DFT results

PBE predicts that AgAlOSe [R3m] has a formation energy of -1.08 eV/atom.
PBE predicts that Pt5IrGe2Si [Pm] has a formation energy of -0.37 eV/atom.
PBE predicts that InGa2As3 [Imm2] (lattice fixed to that of InGa2P3) has a mean distance to the nearest neighbour of 2.416 Å and a mean distance from the As site to its 4 nearest neighbours of 2.451 Å.
PBE predicts that Sn2SSe [R-3m] has a volume of 26.4 Å³/atom.
PBE+D3(BJ) predicts that TiVS4 [P-3m1] has a density of states within about 0.2 eV of the Fermi level of 0.400 states/eV per atom, a spin polarisation near the Fermi level of 6.70 % and a largest spin moment on one atom of 0.672 μB.
LDA predicts that Cr2Nb2C3Si [P3m1] (-1% biaxial strain parallel to (0001)) has a lattice constant a of 2.976 Å, a lattice constant c of 21.97 Å, a density of 6.977 g/cm³, a mean distance to the nearest neighbour of 2.123 Å, a shortest distance from Si to its first shell of neighbours of 2.500 Å and a longest distance from Si to its first shell of neighbours of 3.206 Å.
PET-OMat-S (machine-learned potential) predicts that niobium monophosphide [P-6m2] (lattice fixed to that of MoP) (remark: without LO-TO splitting) has a highest zone-center phonon frequency of 431 cm-1. Measurements on unstrained NbP (I41md) find a highest zone-centre phonon of 391 cm⁻¹ (single crystal, Raman at room temperature).
PBEsol predicts that wurtzite gallium(III) antimonide [P63mc] has a bulk modulus of 50 GPa. When GaSb (zincblende, F-43m) is measured, the bulk modulus is 57 GPa.
PBEsol gives LaCrGe3 [P63/mmc] (-3% biaxial (0001) strain at constant perpendicular cell length) a mean distance to the nearest neighbour of 2.536 Å, a shortest distance from Cr to its first shell of neighbours of 2.424 Å and a longest distance from Cr to its first shell of neighbours of 2.424 Å.
PBEsol predicts that Y2Sc2GaN5 [R3m] (-1% biaxial strain parallel to (0001)) has a hole mass (harmonic mean over directions) of 0.603 m_e, an energy relative to the unstrained cell of 3.409 meV/atom and a mean in-plane stress, positive in tension of -4.417 GPa.
PBE predicts that NbV [Cmmm] has a longest distance from Nb to its first shell of neighbours of 3.209 Å.
PBEsol predicts that β-Si3N4 [P63/m] (-1.5% uniaxial strain along [0001]) has a volume of 10.4 Å³/atom. Experiment gives unstrained Si3N4 (P63/m) a volume of 10.42 Å³/atom (diffraction).
rigid-ion Morse (force field) predicts that SnGeSi2O8 [Cmm2] has a volume of 9.5 Å³/atom.
PET-OMat-S (machine-learned potential) gives Nb3Ti2Ge3 [P63/mcm] (remark: without LO-TO splitting) a highest zone-center phonon frequency of 385 cm-1.
PET-OMAD-S (machine-learned potential) gives Ga3NPAs [P3m1] (+3.6% biaxial strain parallel to (11-20)) a volume of 18.6 Å³/atom.
Stillinger-Weber (force field) gives CdZnHg2Te4 [P-42m] (+3% uniaxial strain along [001], other dimensions held) (remark: without LO-TO splitting) a highest zone-center phonon frequency of 242 cm-1.